DFT results

PBE predicts that alpha-NaOH has an atomic volume of 11.3 Å³ per atom. When NaOH (P21/m) is measured, the volume is 10.98 Å³/atom (diffraction).

GFN1-xTB (tight binding) gives Ge2Si3 (space group R-3m) an atomic volume of 22.9 Å³ per atom.

PET-OMat-S (machine-learned potential) gives Ta2Nb3C5 (space group R-3m) an atomic volume of 11.4 Å³ per atom.

r²SCAN predicts that TiO2 (space group P3_221) (under biaxial strain of +2.4% in the (0001) plane) has an atomic volume of 20.0 Å³ per atom. Experimentally, unstrained TiO2 (P42/mnm) has a volume of 10.41 Å³/atom (diffraction).

PBEsol predicts that Co5Ge2Si3 (space group P4/mmm) (external pressure of 4 GPa) has an atomic volume of 10.8 Å³ per atom.

PW91 predicts that rutile SnO2 (under biaxial strain of -3% in the (001) plane) has an atomic volume of 12.5 Å³ per atom. Experiment gives unstrained SnO2 (P42/mnm) a volume of 11.91 Å³/atom (diffraction).

PBE predicts that AuLaO2 (space group P6_3/mmc) has an atomic volume of 19.7 Å³ per atom.

PBE+SOC gives rocksalt GeSe (external pressure of 2 GPa) an atomic volume of 22.0 Å³ per atom. As measured, GeSe (Pnma) at ambient pressure has a volume of 22.57 Å³/atom (diffraction).

AM05 gives HgBe3S3Se (space group P3m1) an atomic volume of 17.4 Å³ per atom.

PBE+D3(BJ) gives HfTi4Se10 (space group P-3m1) (under biaxial strain of +0.75% in the (0001) plane) an atomic volume of 21.5 Å³ per atom.

PBE gives CaSrHfTiO6 (space group F-43m) an atomic volume of 13.0 Å³ per atom.

r²SCAN+rVV10 gives Pb2FeBiO6 (space group Fm-3m) (external pressure of 4 GPa) (remark: doubtful) an atomic volume of 13.0 Å³ per atom.

PBEsol gives MoNbTi2O8 (space group C2/m) (-1% biaxial strain in the (010) plane) an atomic volume of 10.8 Å³ per atom.

r²SCAN predicts that Co2NiSi6 (space group I4/mmm) (under biaxial strain of +1.2% in the (001) plane) has an atomic volume of 12.7 Å³ per atom.

PBEsol predicts that PbSi5N8 (space group F-43m) has an atomic volume of 9.3 Å³ per atom.

PBE+U predicts that CuZnV2O7 (space group C2) has an atomic volume of 14.1 Å³ per atom.

MACE-MPA-0+D3(BJ) (machine-learned potential) predicts that MgLa2TiO6 (space group P2_1/c) has an atomic volume of 12.2 Å³ per atom. Experimentally, it has a volume of 12.10 Å³/atom (diffraction).

CHGNet 0.3.0 (machine-learned potential) predicts that hexagonal BaCl2 has an atomic volume of 30.4 Å³ per atom. Experiment gives BaCl2 (Fm-3m) a volume of 32.95 Å³/atom (diffraction).

MACE-MPA-0 (machine-learned potential) predicts that InS (space group Pnnm) (remark: doubtful: it relaxed to a cell whose proportions differ from the given one's by over 8%) has an atomic volume of 24.9 Å³ per atom. As measured, it has a volume of 23.29 Å³/atom (diffraction).

PBE gives HCdSCl (space group P6_3mc) an atomic volume of 22.4 Å³ per atom.

r²SCAN+rVV10 predicts that B2AsSb (space group P3m1) (under biaxial strain of -2.4% in the (0001) plane) has an atomic volume of 15.1 Å³ per atom.

PBE gives Ru11Mo (space group Pmm2) (uniaxially strained by +3% along [100]) an atomic volume of 14.1 Å³ per atom.

PBE predicts that Cu6InBi (space group Pmm2) (+3.6% biaxial strain in the (001) plane) has an atomic volume of 15.9 Å³ per atom.

rSCAN predicts that B2 TlBr has an atomic volume of 31.8 Å³ per atom. In the lab, it shows a volume of 31.52 Å³/atom (diffraction).

PBEsol gives ZrTiN2 (space group P4/mmm) an atomic volume of 10.7 Å³ per atom.

PBEsol predicts that rocksalt RbH has an atomic volume of 26.0 Å³ per atom. When it is measured, the volume is 27.50 Å³/atom (diffraction).

PET-OMAD-S (machine-learned potential) gives Hf3ZrN4 (space group C2/c) an atomic volume of 11.5 Å³ per atom.

r²SCAN gives LiY6Ag (space group P-6m2) an atomic volume of 28.7 Å³ per atom.

PBEsol predicts that SiO2 (space group C2/c) (uniaxially strained by -1.5% along [010]) has an atomic volume of 14.9 Å³ per atom. In experiments on unstrained SiO2 (C2/c), the volume is 17.22 Å³/atom (diffraction).

PBEsol gives In3Cu5O4 (space group Cm) (external pressure of 3 GPa) an atomic volume of 15.0 Å³ per atom.

PBE predicts that anti-Ruddlesden-Popper Sr4P2O has an atomic volume of 26.8 Å³ per atom.

LAK predicts that SrAl2Si2 (space group P-3m1) (external pressure of 6 GPa) has an atomic volume of 21.1 Å³ per atom.